* δ-HAlO2 [Pmn2_1, #31]: WC (remark: without LO-TO splitting) highest phonon wavenumber at q = 0 (without LO–TO splitting) 1692 1/cm [measured: HAlO2 (boehmite, orthorhombic, Cmc21): highest zone-centre phonon 3290 cm⁻¹ (powder, 300 K, FTIR)]
* orthorhombic Au3Cu3In2 [Amm2, #38]: PET-OMAD-S (machine-learned potential) (remark: without LO-TO splitting) highest phonon wavenumber at q = 0 (without LO–TO splitting) 181 1/cm
* monoclinic NaCuH2S2 [C2, #5]: DFT (PBEsol) (remark: without LO-TO splitting) highest phonon wavenumber at q = 0 (without LO–TO splitting) 2379 1/cm
* tetragonal LaRhSi3 [I4mm, #107], [100]–[001] shear strain: +2.4%: DFT (r2SCAN) (remark: without LO-TO splitting) highest phonon wavenumber at q = 0 (without LO–TO splitting) 363 1/cm
* Ga2TeSe [R3m]: r2SCAN+D3(BJ) (remark: without LO-TO splitting) highest phonon wavenumber at q = 0 (without LO–TO splitting) 298 1/cm
* cubic LiRhO2: revPBE (remark: without LO-TO splitting) highest phonon wavenumber at q = 0 (without LO–TO splitting) 502 1/cm
* NiCuAl2 [P4/mmm], +2% biaxial strain in the (001) plane, other dimensions held: DFT (PBE) (remark: without LO-TO splitting) highest phonon wavenumber at q = 0 (without LO–TO splitting) 330 1/cm
* tetragonal In3GaAl2Sb6 [P-4m2, #115], (001) in-plane biaxial strain of +2%: DFT (PBEsol) (remark: without LO-TO splitting) highest phonon wavenumber at q = 0 (without LO–TO splitting) 303 1/cm
* monoclinic InGa2Al3Sb6 [Pm, #6]: MACE-MPA-0 (machine-learned potential) (remark: without LO-TO splitting) highest phonon wavenumber at q = 0 (without LO–TO splitting) 293 1/cm
* orthorhombic ordered Hf0.5Ti0.5O2 [Pmc2_1, #26], (100) in-plane biaxial strain of -0.75%: DFT (r2SCAN) (remark: without LO-TO splitting) highest phonon wavenumber at q = 0 (without LO–TO splitting) 986 1/cm
* HCdOCl [P63mc], -1.2% uniaxial strain along [11-20]: DFT (PBE) (remark: without LO-TO splitting) highest phonon wavenumber at q = 0 (without LO–TO splitting) 3647 1/cm
* tetragonal K2CdSiSe4 [I-4, #82], ε_[110] = +0.5%, uniaxial: DFT (PBE) (remark: without LO-TO splitting) highest phonon wavenumber at q = 0 (without LO–TO splitting) 393 1/cm
* rhombohedral Mg5ZnO6 [R3, #146]: SevenNet-l3i5 (machine-learned potential) (remark: without LO-TO splitting) highest phonon wavenumber at q = 0 (without LO–TO splitting) 526 1/cm
* GaAl2PAs2 [Imm2]: DFT (PBE) (remark: without LO-TO splitting) highest phonon wavenumber at q = 0 (without LO–TO splitting) 414 1/cm
* cubic Au3Sn [Fm-3m, #225], with the lattice vectors of Au3Pb: PET-OMat-S (machine-learned potential) (remark: without LO-TO splitting) highest phonon wavenumber at q = 0 (without LO–TO splitting) 77 1/cm
* tetragonal LaPd2Ge2 [I4/mmm, #139], at 4 gigapascals: DFT (PBE) (remark: without LO-TO splitting) highest phonon wavenumber at q = 0 (without LO–TO splitting) 235 1/cm